Computed values

With DFT-r2SCAN, we obtain for δ-AlO2H [Pmn21, #31] an electronic permittivity of 3.01, a lowest optical vibration at Γ of 286 cm⁻¹, a highest vibration at Γ, with the longitudinal shift of 2934 cm⁻¹ and a mean frequency of the polar vibrations of 447 cm⁻¹.

With DFT-r2SCAN, we obtain for In6ZnSiAs2Se9 [P3m1, #156] an electronic permittivity of 6.53.

Calculations on W2V2O11 [C2/m, #12] with r2SCAN+U yield an electronic permittivity of 5.38, a lowest optical vibration of 11 cm⁻¹, a highest vibration at Γ, with the longitudinal shift of 1068 cm⁻¹, a largest principal refractive index of 2.49 and a largest principal Born charge of V of 6.84 e.

Calculations on NbTiHgLiO6 [Pc, #7] with DFT-HSE06 yield an electronic permittivity of 5.30, a lowest optical vibration at Γ of 50 cm⁻¹ and a highest vibration at Γ, with the longitudinal shift of 871 cm⁻¹.

Calculations on Re2TlKO8 [I-4, #82] with DFT-r2SCAN yield an electronic permittivity of 3.11, a lowest optical vibration at Γ of 47 cm⁻¹ and a highest vibration at Γ, with the longitudinal shift of 992 cm⁻¹.

With HSE06, on the structure from r2SCAN+U, we obtain for Cu2Ge3O8 [C2/m, #12] an electronic permittivity of 3.87.

Calculations on AlBi3O6 [Cmc21, #36] with r2SCANh yield an electronic permittivity of 5.01, a lowest optical vibration at Γ of -102 cm⁻¹ and a highest vibration at Γ, with the longitudinal shift of 817 cm⁻¹.

Calculations on InSi2P [P21/m, #11] with DFT-r2SCAN yield an electronic permittivity of 11.22.

Calculations on RuTiYO6 [P1, #1] with HSE06, on the structure from r2SCAN yield an electronic permittivity of 5.40.

Calculations on SnSc2O4 [Pnma, #62] with B3LYP yield an electronic permittivity of 5.16, a lowest optical vibration at Γ of -71 cm⁻¹ and a highest vibration at Γ, with the longitudinal shift of 674 cm⁻¹.

Calculations on NaGdTiMoO6 [P21] with HSE06, on the structure from r2SCAN+U yield an electronic permittivity of 6.58.

With DFT-r2SCAN, we obtain for TiCaO3 [R3c, #161] an electronic permittivity of 5.22, a lowest optical vibration at Γ of 109 cm⁻¹, a highest vibration at Γ, with the longitudinal shift of 831 cm⁻¹ and a mean frequency of the polar vibrations of 171 cm⁻¹. Experimentally, TiCaO3 (Pnma) has an electronic permittivity of 5.7 (single crystal, infrared reflectivity fit).

Calculations on ordered K0.25Li0.75LuSiO4 [P1, #1] with r2SCANh yield an electronic permittivity of 2.92, a lowest optical vibration at Γ of 43 cm⁻¹ and a highest vibration at Γ, with the longitudinal shift of 1083 cm⁻¹.

With r2SCANh, we obtain for anatase TiO2 an electronic permittivity of 5.55, a lowest optical vibration at Γ of 142 cm⁻¹ and a highest vibration at Γ, with the longitudinal shift of 882 cm⁻¹. Measurements on it find an electronic permittivity of 6.25 (anatase, single crystal, from square of refractive index).

Calculations on Ti4La4BaO15 [P-3, #147] with DFT-r2SCAN yield an electronic permittivity of 5.25, a lowest optical vibration at Γ of 40 cm⁻¹, a highest vibration at Γ, with the longitudinal shift of 794 cm⁻¹ and a mean frequency of the polar vibrations of 93 cm⁻¹.

Calculations on LiI [P4/nmm, #129] with DFT-r2SCAN yield an electronic permittivity of 3.12. When LiI (phase not stated) is measured, the electronic permittivity is 3.8 (square of refractive index).

With PBE0, we obtain for BaSrSiO3CN2 [R3c, #161] an electronic permittivity of 2.73, a lowest optical vibration at Γ of 19 cm⁻¹ and a highest vibration at Γ, with the longitudinal shift of 2203 cm⁻¹.

Calculations on Y3Ge6N11 [P4bm] with r2SCANh yield an electronic permittivity of 5.06, a lowest optical vibration at Γ of -144 cm⁻¹ and a highest vibration at Γ, with the longitudinal shift of 1069 cm⁻¹.

With DFT-HSE06, we obtain for Ti3GeO8 [P2] an electronic permittivity of 5.41, a lowest optical vibration at Γ of 132 cm⁻¹ and a highest vibration at Γ, with the longitudinal shift of 867 cm⁻¹.

With DFT-r2SCAN, we obtain for KTe2O6 [R-3m, #166] an electronic permittivity of 5.28, a lowest optical vibration at Γ of -12 cm⁻¹ and a highest vibration at Γ, with the longitudinal shift of 775 cm⁻¹.

With DFT-r2SCAN, we obtain for Mg2Si5O12 [I222] an electronic permittivity of 2.26, a lowest optical vibration at Γ of 20 cm⁻¹ and a highest vibration at Γ, with the longitudinal shift of 1202 cm⁻¹.

With DFT-r2SCAN, we obtain for ordered Sn0.125Ge0.875Te [R3m, #160] an electronic permittivity of 36.44.

Calculations on ZnLuRbF6 [Pnma, #62] with PBE0 yield an electronic permittivity of 2.06, a lowest optical vibration at Γ of 29 cm⁻¹ and a highest vibration at Γ, with the longitudinal shift of 510 cm⁻¹.

Calculations on perovskite VCdO3 [Pnma, #62] with HSE06, on the structure from r2SCAN+U yield an electronic permittivity of 6.38.